| formula | symmetry | functional | electronic permittivity by r2SCAN | experimental value |
|---|---|---|---|---|
| SrZrO3 | Pnma | DFT-r2SCAN | 4.25 | - |
| SrHf₇O₁₅ | P1̄ | DFT-r2SCAN | 4.43 | - |
| Ag₂BeSiTe₄ | I4̄ | DFT-r2SCAN | 9.05 | - |
| Ga3AlP4 | I-42m | DFT-r2SCAN | 8.82 | - |
| MgCdGe₂P₄ | I4̄ | DFT-r2SCAN | 9.46 | - |
| zincblende GaSb | - | DFT-r2SCAN | 15.16 | electronic permittivity = 14.4 (cubic) |
| KBePO4 | Pna21 | DFT-r2SCAN | 2.40 | - |
| Ba₇Bi₄O | C2/m | DFT-r2SCAN | 7.74 | - |
| Er₄OsBr₄ | C2/c | DFT-r2SCAN | 7.26 | - |
| Ba3SnP3 | P21/c | DFT-r2SCAN | 9.24 | - |
| wurtzite AlN | - | DFT-r2SCAN | 4.19 | electronic permittivity = 4.6 |
| NaScTiO₄ | Pmc2₁ | DFT-r2SCAN | 4.59 | - |
| MgZn₄Se₅ | P3m1 | DFT-r2SCAN | 5.86 | - |
| MoMn2P12 | C2/c | DFT-r2SCAN | 19.57 | - |
| Ga₃SiCN₃ | Pm | DFT-r2SCAN | 5.59 | - |
| LiScGeO₄ | Pnma | DFT-r2SCAN | 3.49 | - |
| ScRhTe | F4̄3m | DFT-r2SCAN | 14.94 | - |
| monoclinic LaTaO₄ | P2₁/c | DFT-r2SCAN | 4.74 | electronic permittivity = 4.63 (monoclinic P21/c, ceramic, 300 K, infrared reflectivity fit) |
| TlP₅ | Pmc2₁ | DFT-r2SCAN | 10.11 | - |
| MgZn3O4 | Cm | DFT-r2SCAN | 3.81 | - |
| Mg₃CdSe₄ | P4̄3m | DFT-r2SCAN | 4.69 | - |
| scheelite-type ScVO₄ | I4₁/a | DFT-r2SCAN | 5.55 | - |
| Bi₂ZnO₅ | Pbca | DFT-r2SCAN | 6.21 | - |
| Pb₂Ti₃O₈ | C2/m | DFT-r2SCAN | 5.34 | - |
| monoclinic Ga2S3 | Cc | DFT-r2SCAN | 5.57 | Ga2S3 (γ, F-43m): electronic permittivity = 5.8 (298 K, infrared reflectivity) |
| RhSbSe | P213 | DFT-r2SCAN | 19.70 | - |
| CaGaAlSe₄ | P4/nbm | DFT-r2SCAN | 5.80 | - |
| Mg₃ZnS₄ | Pmn2₁ | DFT-r2SCAN | 4.11 | - |